Calculated properties

DFT-PBEsol gives ordered Mg₀.₂₅Zn₀.₇₅Se [No. 215] a volume of 23.3 Å³ per atom.

DFT (LDA) predicts that 2H-molybdenum ditelluride has a volume of 24.1 Å³ per atom. Experiment gives it a volume of 24.96 Å³/atom (diffraction).

PET-MAD-S 1.6 (machine-learned potential) predicts that Sn₂Sb₂SeTe₄ [No. 8] has a volume of 33.3 Å³ per atom.

DFT-PBEsol predicts that ordered In₀.₈Al₀.₂P₀.₈As₀.₂ [No. 8] has a volume of 24.8 Å³ per atom.

DFT-PBEsol gives ScAlO₃ (scandium aluminate) [No. 161] a volume of 9.8 Å³ per atom. Measurements on ScAlO3 (Pnma) find a volume of 9.30 Å³/atom (293 K, diffraction).

DFT-PBEsol gives Y2PCl3 [P4/mmm] a volume of 26.1 Å³ per atom.

DFT (LDA) gives chalcopyrite copper indium telluride a volume of 29.3 Å³ per atom. As measured, it has a volume of 29.33 Å³/atom (diffraction).

MACE-MPA-0 (machine-learned potential) gives Ga5PAs4 [R3m] a volume of 23.1 Å³ per atom.

PET-MAD-S 1.6 (machine-learned potential) predicts that YB₂C₂ [No. 127] has a volume of 10.4 Å³ per atom.

PBE+D4 gives Cd4SeS3 [P-43m] a volume of 26.4 Å³ per atom.

PET-MAD-S 1.6 (machine-learned potential) predicts that ordered Cd₀.₅Zn₀.₅S₀.₇₅Te₀.₂₅ [No. 6] has a volume of 24.5 Å³ per atom.

PET-OMat-S (machine-learned potential) predicts that HfVO₄ [No. 26] has a volume of 18.6 Å³ per atom.